Calculated properties

Calculations on SrNaInHg in P4/nmm with r²SCAN yield an energy of formation of -0.36 eV/atom.
With r²SCAN, we obtain for Ca$_{3}$ZnO$_{4}$ in Pm$\bar{3}$m an energy of formation of -2.75 eV/atom.
Calculations on MgZn$_{2}$O$_{3}$ in P3m1 with GGA-PBEsol yield an energy of formation of -1.89 eV/atom.
With vdW-DF-C09, we obtain for Cs$_{2}$ZrF$_{4}$Cl$_{2}$ in P4/mmm (remark: doubtful: it includes the strain energy of another functional's geometry) an energy of formation of -2.86 eV/atom.
Calculations on MgV2O6 in Fm-3m with GGA-PBEsol (remark: doubtful: it includes the strain energy of another functional's geometry) yield an energy of formation of -2.18 eV/atom. As measured, MgV2O6 (C2/m) has a formation enthalpy of -2200 kJ/mol (298 K, Kubaschewski's thermochemical tables).
Calculations on MnPdGe in P-62m with GGA-PBE yield an energy of formation of -0.27 eV/atom.
With TPSS, we obtain for ScIn3O6 in R32 (R32 order with 50% unlike pairs) (remark: doubtful: it includes the strain energy of another functional's geometry) an energy of formation of -2.10 eV/atom.
Calculations on CdSiO$_{3}$ in Pmn2$_{1}$ with GGA-PBE yield an energy of formation of -1.86 eV/atom. In the lab, CdSiO3 (phase not stated) shows a formation enthalpy of -1189 kJ/mol (298 K).
With MACE-MPA-0 (machine-learned potential), we obtain for BaSeS in Cc an energy of formation of -1.38 eV/atom.
With PBEsol+D3(BJ), we obtain for Cd$_{2}$Mg$_{6}$S$_{7}$Se in Cm an energy of formation of -1.27 eV/atom.
Calculations on AgMn₃N in #115 with rVV10 (remark: doubtful: it includes the strain energy of another functional's geometry) yield an energy of formation of -0.05 eV/atom.
Calculations on LiAlO$_{2}$ in P3m1 with optB88-vdW yield an energy of formation of -2.81 eV/atom. When LiAlO2 (P41212) is measured, the formation enthalpy is -1190 kJ/mol, or -3.08 eV/atom (298 K, Kubaschewski's thermochemical tables).
With GGA-PBEsol, we obtain for LiZnC12 in P6/mmm (remark: doubtful: it includes the strain energy of another functional's geometry) an energy of formation of 0.23 eV/atom.
Calculations on 2H-WSSe in P63mc with r2SCAN+rVV10 yield an energy of formation of -0.78 eV/atom.
Calculations on TaMoS$_{2}$Se$_{2}$ in P$\bar{6}$m2 with r²SCAN (remark: doubtful: it includes the strain energy of another functional's geometry) yield an energy of formation of -0.96 eV/atom.
Calculations on GeSi$_{7}$ in R3m with GGA-PBEsol yield an energy of formation of 0.01 eV/atom.